olivine S4Tm2Zn / DFT (LDA) / lattice parameter a 13.052 angstrom / b-axis lattice constant 7.615 angstrom / c-axis length 6.135 angstrom; vs lab value: a = 13.308, b = 7.769, c = 6.285 Å (diffraction, on the paper's own axes)
uranium tetraboride in P4/mbm / LAK / volume 10.3 A^3/atom; vs lab value: volume = 9.96 Å³/atom (diffraction)
titanite-type CaO5Si2 in C2/c / rev-vdW-DF2 / bulk modulus K 168 GPa; vs lab value: bulk modulus = 178.2 GPa (single crystal, single-crystal X-ray diffraction to 5.9 GPa)
inverse spinel cobalt gallate in Imma, on the r2SCAN+U structure / mTASK / theoretical band-gap energy 1.57 eV; vs lab value: CoGa2O4 (spinel, Fd-3m): optical gap = 3.55 eV (single crystal, ellipsometry)
H2Mg7O16Si4 in C2 / revTPSS (remark: in the model cell's axes, which needn't be the real crystal's) / c11 252 GPa / c12 66.2 GPa / c13 88.0 GPa / c33 274 GPa / c44 87.5 GPa / c66 81.6 GPa
double perovskite AgBr6Cs2Tl / rVV10 / heat of formation -1.05 eV atom⁻¹
beta-sodium disulphide in P63/mmc / hybrid DFT (HSE06) / heat of formation -0.92 eV atom⁻¹; vs lab value: formation enthalpy = -398 kJ/mol (powder, 298.15 K, experimental value quoted from the National Bureau of Standards tables)
Cs2SO4 in Pnma / r2SCANh (remark: without LO-TO splitting) / highest optical phonon frequency at Γ 1156 cm⁻¹
scheelite strontium tungsten oxide in I41/a / PBE+U / top Γ-point phonon frequency ν_max with the long-range dipole-dipole (LO-TO) correction 897 cm⁻¹
Cu2O2Sr in I41/amd / DFT-PBEsol / lattice parameter a 5.418 angstrom / c-axis length 9.736 angstrom; vs lab value: a = 5.469, c = 9.826 Å (powder)
CrOCl in Pmmn / LAK / volume 16.2 A^3/atom
rhombohedral dibismuth tritelluride in R-3m / BEEF-vdW / bulk modulus K 12 GPa; vs lab value: bulk modulus = 37.4 GPa (at room temperature)